DFT results

Compound & Symmetry & Method & Remark & E_f [eV/atom] & experimental value \\
\hline
MgHg6S7 & R3m & PET-OMAD-S (machine-learned potential) & - & -0.4 & - \\
ScPt2Zn & Fm-3m & RPA@r²SCAN & doubtful: it includes the strain energy of another functional's geometry & -1.0 & - \\
Fe2Sn & P-3m1 & PET-OMat-S (machine-learned potential) & - & 0.2 & - \\
MgTiCl6 & R-3 & SevenNet-l3i5 (machine-learned potential) & - & -1.6 & - \\
Ta2WS4Se2 & P3m1 & r²SCAN+rVV10 & doubtful: it includes the strain energy of another functional's geometry & -1.0 & - \\
SnCd3SSe3 & I4mm & HSE06 hybrid DFT & doubtful: it includes the strain energy of another functional's geometry & -0.5 & - \\
In2AlF6 & C2/m & r2SCAN meta-GGA & - & -3.0 & - \\
Pb2Zn5S4Se3 & R3m & r2SCAN meta-GGA & - & -0.7 & - \\
Sn3Ti2Se7Te3 & P3m1 & HSE06 hybrid DFT & doubtful: it includes the strain energy of another functional's geometry & -0.6 & - \\
NaYZn2Ga2 & P-3m1 & MS1 & doubtful: it includes the strain energy of another functional's geometry & -0.4 & - \\
Y5Lu3Sb8 & R-3m & vdW-DF-C09 & doubtful: it includes the strain energy of another functional's geometry & -1.2 & - \\
chalcopyrite CuTlTe2 & - & DFT-LDA & - & 0.0 & CuTlTe2 (phase not stated): formation enthalpy = -72.6 kJ/mol, or -0.188 eV/atom (298 K, EMF) \\
V3Al & P4/mmm & DFT (PBEsol) & - & -0.1 & - \\
Ni2HgGa & P4_2/mmc & r2SCAN meta-GGA & - & 0.0 & - \\
Cu7Pb & Fm-3m & DFT (PBEsol) & - & 0.2 & - \\
CaZrN2 & Imma & PET-OMAD-S (machine-learned potential) & - & -1.6 & - \\
FeGa3 & P4_2/mnm & DFT (PBEsol) & - & -0.3 & formation enthalpy = -99.2 kJ/mol (powder, 298 K, direct synthesis calorimetry) \\
MoRh3Pt4 & I4/mmm & r2SCAN meta-GGA & - & -0.2 & - \\
Sn5Se6 & R-3m & vdW-DF-cx & - & -0.5 & - \\
YVNi2Sn2 & R3m & DFT-LDA & doubtful: it includes the strain energy of another functional's geometry & -0.5 & - \\
TaNb6Co6 & R-3m & SevenNet-l3i5 (machine-learned potential) & - & -0.2 & - \\
CaLa2ZrO6 & R3 & HSE06 hybrid DFT & - & -3.5 & - \\
Ba4IrO6 & R-3c & MACE-MPA-0 (machine-learned potential) & - & -2.3 & - \\
Co4PtNi & P-6m2 & DFT (PBEsol) & - & 0.0 & - \\